formula & space group & system & functional & remark & magnetization M [μB/atom] & observed \\
\hline
BiMn & P6$_3$/mmc & (11$\bar{2}$0) in-plane biaxial strain of -0.75% & revTPSS & - & 1.68 & BiMn (P63/mmc): net moment 2.05 μB/atom (at 5 K, by magnetometry, on a single crystal) \\
C$_2$CrTa & R$\bar{3}$m & - & PBEsol & - & 0.40 & - \\
Ba$_2$LuO$_6$Ru & Fm$\bar{3}$m & - & revPBE & not the ground state & 0.30 & - \\
MnNiPdPt & Pmmm & at 8 gigapascals & LAK & - & 1.33 & - \\
As$_2$Mn$_2$Sr & P$\bar{3}$m1 & (0001) in-plane biaxial strain of +1% & LDA & not the ground state & 0.88 & - \\
PbRuO4 & Cmmm & at 8 GPa & LDA & - & 0.00 & - \\
rutile VO2 & P42/mnm & spins alternating (101) planes & LDA+U & - & 0.00 & - \\
Co9Pd & Amm2 & - & PBE & - & 1.52 & - \\
LaPb$_2$Ru$_3$ & P6/mmm & - & PBE & - & 0.19 & - \\
Cl$_6$CrRu & R3 & - & PBE & - & 0.25 & - \\
D022 VPd3 & I4/mmm & +1.2% biaxial strain in the (001) plane & PBE & - & 0.12 & - \\
AgLi$_3$Mn$_2$O$_6$ & C2/m & - & PBE+U & - & 0.00 & - \\
AgCo$_2$Ti & Pmm2 & in the unit cell of Co$_2$NiAg & optB88-vdW & - & 0.20 & - \\
Mg$_3$MnO$_6$Zn$_2$ & P3m1 & P3m1-type order, 25% pairs of dissimilar atoms & PBE & not the ground state & 0.41 & - \\
alpha-Fe & - & ε_[001] = +1.2%, uniaxial & LDA & - & 2.11 & unstrained Fe (Im-3m): saturation moment per atom 2.22 μB (magnetization) \\
PtNi3 & Pmmm & +1.6% uniaxial strain along [010] & PBEsol & - & 0.58 & unstrained Ni0.75Pt0.25 (alloy): saturation moment per atom 0.44 μB \\